DFT results

crystal; space group; system; expt.; method; remark; result
TaRuRhGa; I-4m2; (100) surface, 8.2 Å film; -; hybrid DFT (HSE06); -; work function 4.57 eV
GaAl5As4Sb2; P3m1, no. 156; neutral vacant arsenic site (site 3 of 4), supercell of 48 atoms; -; DFT (r2SCAN); -; "avg. 1NN radial relaxation around the defect (+ outward, − inward) -0.143 Å; maximum host-atom displacement 0.438 Å"
Ti2PdN; R-3m, no. 166; (11-20) face, thickness t = 7.3 Å; -; HISS; -; calculated E_gap 0.00 eV
SrYSb; I4/mmm, no. 139; -; -; DFT (LDA); -; density of states within about 0.2 eV of the Fermi energy 1.180 states/eV per atom
V2WMoS8; P-6m2, no. 187; -; -; r²SCAN+D3(BJ); -; "lattice parameter along the a axis 3.168 Å; c 24.39 Å"
caesium uranate; I4/mmm, no. 139; -; a = 4.4, c = 14.831 Å (ceramic, 298 K, hot-pressed sample, powder XRD), density 6.59 g/cm³ (ceramic, 298 K, theoretical density from X-ray lattice parameters, spark plasma sintered sample, powder XRD); hybrid DFT (HSE06); -; "lattice parameter along the a axis 4.396 Å; c 15.10 Å; calculated density 6.463 g/cc; ⟨dNN⟩ 2.339 Å; closest atom–atom distance 1.901 Å"
Y3AlN; Cmcm, no. 63; neutral vacant yttrium site (14-fold site), supercell of 30 atoms; -; DFT (LDA); -; density of states within about 0.4 eV of the Fermi energy 0.758 states/eV per atom
AuCuZn2; Pmmn, no. 59; -; AuCuZn2 (Fm-3m): volume 14.38 Å³/atom (diffraction); DFT (PBEsol); -; atomic volume 13.9 Å3/atom
stannous sulfide; I4/m, no. 87; (100) face, thickness t = 11.1 Å; SnS (Pnma): ionisation energy 4.71 eV (single crystal, (100) face, XPS valence band edge and secondary electron cutoff); HISS; -; VBM depth below vacuum 5.76 eV
Cs2ZnF5; P4/mmm, no. 123; neutral hydrogen at an interstitial site, supercell of 32 atoms; -; r²SCAN+SOC; doubtful: the average over energy may be far from the value at the Fermi level itself, and can even change the other way; density of states within about 0.4 eV of the Fermi energy 0.469 states/eV per atom
CaCu2Zn2; I4/mmm, no. 139; -; -; SevenNet-0 (machine-learned potential); -; ΔHf -0.18 eV per atom
Cu7Al3; C2/m; (110) surface, 10.7 Å film; -; PET-OMat-S (machine-learned potential); -; surface energy per unit area 1.58 J/m2